According to DFT (PBE), orthorhombic Ba2ZrTiO6 in Pmm2, no. 25 (at 6 GPa) has a longest O bond length in the first coordination shell of 2.114 Å and a relative change in volume ΔV/V_0 of -4.019 %.

According to DFT-LDA, CsCl-type nickel titanium has a DOS within ~0.2 eV of E_F of 1.343 states/eV per atom and an average Fermi velocity of 3.561 10⁵ m/s.

At the DFT (PBEsol) level, a sheet of Sn3ZnO4 shows an average electron effective mass of 0.68 mₑ.

At the DFT (PBE) level, polar orthorhombic hafnium dioxide in Pca2_1, no. 29 (+1% biaxial strain in the (001) plane) shows a calculated electronic band gap of 4.36 eV. When HfO2 (phase not stated) is measured, the band gap is 6.0 eV (gate dielectric).

According to DFT (PBE), triclinic ordered Hf0.75Zr0.25O2 in P1, no. 1 has a formation energy per atom of -3.54 eV per atom.

According to DFT (PBE), tetragonal PbSrTi2O6 in P4mm, no. 99 has a lowest q = 0 optical phonon frequency ν_opt (minus sign if imaginary) of -48.79 cm-1, a ⟨ε_∞⟩ of 6.541, a n_∞ (orientational average) of 2.558 and a Δn (n_e − n_o) of -0.182. In experiments on Pb0.5Sr0.5TiO3 (alloy), the refractive index is 2.27 (film, at 532 nm).

At the DFT (PBE) level, monoclinic Y3Fe2Ga9 in C2/m, no. 12 shows a magnetic moment of 0.00 Bohr magnetons per atom.

At the PBE+D3(BJ) level, rhombohedral BiSbSe3 in R3m, no. 160 shows a ρ_calc of 6.932 g/cm^3, a mean distance to the closest neighbouring atom of 2.865 Å, a cell parameter a of 4.085 Å, a unit-cell parameter c of 28.23 Å and a mean radius of the first coordination shell around the selenium site of 2.929 Å.

At the DFT (PBEsol) level, rhombohedral CoPd in R-3m, no. 166 (at 1.5 GPa) shows a relative change in volume ΔV/V_0 of -0.687 %.

According to HSE06@PBE, orthorhombic potassium metaantimonate (KSbO3) in Pnma, no. 62 (-2.4% biaxial strain in the (100) plane) (remark: doubtful: a single step from semilocal orbitals may not be sound here) has a calculated minimum direct band gap of 0.723 eV.

According to DFT (PBE), hexagonal hafnium monosilicide (HfSi) in P6_3/mmc, no. 194 has a cell volume per atom of 20.2 A^3/atom. In experiments on HfSi (Pnma), the volume is 16.97 Å³/atom (diffraction).

According to rev-vdW-DF2, SnMgS2 in P-6m2 has a cell volume per atom of 29.8 A^3/atom.